Computed values

| Formula | Space group | Case | Functional | Remark | Calculated min. direct gap [eV] | observed |
|---|---|---|---|---|---|---|
| GaLaO3 | #167 | in the unit cell of LaAlO3 | HSE06@PBE | - | 6.575 | unstrained GaLaO3 (orthorhombic perovskite, Pnma): band gap 4.4 eV |
| InLiSi | #216 | - | hybrid DFT (HSE06) | - | 1.347 | - |
| T2-Al2C2Mg | - | pressurized to 4 GPa | DFT (r2SCAN) | - | 3.390 | - |
| CaMg2Sb2 | #164 | - | HSE06@PBE | - | 1.991 | - |
| cubic SeZn | - | - | B3LYP | - | 2.630 | band gap 2.82 eV |
| As2BGa | #115 | - | MS2 | - | 0.991 | - |
| OSTi | #198 | - | DFT (LDA) | - | 1.592 | - |
| rock-salt SSr | - | -0.5% strain applied along the [001] axis | GW (G0W0 from PBE) | - | 4.379 | unstrained SSr (NaCl type, Fm-3m): smallest direct gap 4.83 eV (single crystal, 2 K, direct gap at X point) |
| zinc-blende ZnS | F-43m | - | HSE06@PBE | - | 3.424 | band gap 3.68 eV (zincblende, 300 K) |
| Al2CaSe4 | #82 | - | HSE06@PBE | - | 3.901 | - |
| periclase (MgO) | - | pressurized to 4.5 GPa | B3LYP | - | 7.234 | MgO (Fm-3m) at ambient pressure: band gap 7.8 eV |
| Al2InP3 | #156 | - | HSE06@PBE | - | 2.741 | - |
| zinc-blende AsB | - | pressurized to 10 GPa | hybrid DFT (HSE06) | - | 4.226 | AsB (zinc blende, F-43m) at ambient pressure: smallest direct gap 4.12 eV (300 K, spectroscopic ellipsometry) |
| CaAl2Si2-type As2BaCd2 | - | - | PW91 | doubtful: the gap is so narrow that the bands may be crossed or inverted | 0.143 | band gap 0.4 eV (CaAl2Si2-type trigonal, ceramic, four-probe electrical resistivity versus temperature) |
| beta-cristobalite SiO2 | I-42d | -1% uniaxial strain along [001] | GW (G0W0 from PBE) | - | 8.953 | unstrained SiO2 (P42/mnm): optical gap 8.75 eV (single crystal, 290 K, optical absorption threshold) |
| rock-salt ClCs | - | - | GW (G0W0 from PBE) | - | 7.638 | ClCs (Pm-3m): band gap 8.1 eV |